Simulation summary

formula & space group & system & theory & remark & result & observed \\
\hline
LuFe2P2 & I4/mmm & (103) surface, no spin & DFT-r2SCAN & - & surface energy 1.79 J/m2 & - \\
Nb1 O6 V2 & P2₁, no. 4 & (101) facet & DFT-r2SCAN & - & surface energy 1.11 J/m2 & - \\
Cd3 Mn4 Pd2 Rh3 & P4/mmm, no. 123 & - & DFT-r2SCAN & - & bulk modulus 110 GPa & - \\
LiCdInI4 & Pnma & - & the study of doping limits (r2SCAN+rVV10, against HSE06's band edges) & - & p-type doping limit above the valence-band top 0.83 eV; n-type doping limit below the conduction-band bottom 1.16 eV; lower doping limit 0.83 eV & - \\
anatase HfO2 & I41/amd & - & DFT-HSE06 & - & volume 14.0 Å³/atom & HfO2 (P21/c): volume 11.53 Å³/atom (diffraction) \\
Ca1 H1 Na1 O1 & Pm, no. 6 & - & DFT-r2SCAN & - & density 2.41 g/cm³; energy above competing phases 22 meV/atom; cohesive energy 3.81 eV/atom & - \\
Ag2 O7 Si3 & Cmc2₁, no. 36 & - & DFT-r2SCAN & - & net magnetic moment 0.00 μB/atom & - \\
Al1 Na1 Pd1 S4 Sr1 & I-4, no. 82 & - & DFT-HSE06 & - & formation energy -1.33 eV/atom & - \\
Cu3 Ni1 & Cmmm, no. 65 & - & DFT-r2SCAN & the magnetic order is undecided & net magnetic moment 0.08 μB/atom & - \\
Pd2Bi & I4/mmm & - & DFT-r2SCAN & - & shear modulus 22 GPa; Young's modulus 63 GPa & - \\
C1 Se1 Y2 & P6₃/mmc, no. 194 & (20-21) facet & DFT-r2SCAN & - & surface energy 1.19 J/m2 & - \\
KScZr2O2N2 & R3m & - & DFT-r2SCAN & - & calculated band gap 0.00 eV & - \\
F18 Hg2 Pd1 Sb2 & P-3, no. 147 & - & r2SCAN+rVV10 & - & formation energy -2.06 eV/atom & - \\
C5 Ti1 W4 & R-3m, no. 166 & (01-12) facet & DFT-r2SCAN & - & work function 4.84 eV & - \\
Ca2 O6 Pb1 Zr1 & R-3, no. 148 & neutral O vacancy (V_O) & DFT-r2SCAN & - & change of the net moment by a vacancy 0.00 μB & - \\
Cd6 Cl1 H1 S7 Zn1 & Pm, no. 6 & - & r2SCAN+rVV10 & - & shear modulus 14 GPa; Young's modulus 37 GPa & - \\
Co1 Sn1 & P6/mmm, no. 191 & (0001) facet & DFT-r2SCAN & - & work function 4.57 eV & - \\
Al6 Cu3 Li3 S14 Zn2 & C222, no. 21 & - & DFT-HSE06 & - & calculated least direct gap 3.23 eV; density 2.94 g/cm³; energy above competing phases 35 meV/atom & - \\
NbMnSi & P-62m & (11-20) surface & DFT-r2SCAN & - & surface energy 2.30 J/m2 & - \\
As1 Cd1 Cs1 & P4/nmm, no. 129 & - & r2SCAN+rVV10 & - & shear modulus 16 GPa; Young's modulus 39 GPa & - \\
LuSc22MoSe24S24 & P1 & - & HSEsol & - & formation energy -1.66 eV/atom & - \\
Mn2GeO6 & P42/mnm & - & DFT-r2SCAN & - & shear modulus 134 GPa; Young's modulus 343 GPa & - \\
Zr2CN & P63/mmc & - & DFT-r2SCAN & - & net magnetic moment 0.00 μB/atom & - \\
Ti12SiO4N12 & I-43m & - & DFT-r2SCAN & - & bulk modulus 234 GPa & - \\